At the SCAN level, the (11-20) LiInAsCl surface (R3m, No. 160) (4.2 Å thick layer) shows a computed direct gap E_g,dir of 2.415 eV.
As measured, bulk GeO2 (rutile, P42/mnm) has a band gap of 4.68 eV (10 K, optical absorption). At the PBE level, the (100) cristobalite-type GeO2 surface (P41212, No. 92) (5.0 Å thick layer) shows a computed direct gap E_g,dir of 3.436 eV.